Computed values

Within PET-MAD-S 1.6 (machine-learned potential), BGaIn₃Sb₅ (space group R3m) (under uniaxial strain of -3% in the [0001] direction) is found to have a mean atomic volume of 29.9 Å³ per atom.

Mo₃W₄ (space group I4/mmm) (under uniaxial strain of +2% in the [110] direction) was studied in PBEsol, where its mean atomic volume equals 15.7 Å³ per atom.

Ni2AgS4 (space group P2/m) (-2.4% biaxial strain in the (001) plane) was studied in PBEsol, where its mean atomic volume equals 16.2 Å³ per atom.

Within MACE-MPA-0 (machine-learned potential), hcp Sc (space group P63/mmc) is found to have a mean atomic volume of 24.3 Å³ per atom. As measured, it has a volume of 24.81 Å³/atom (diffraction).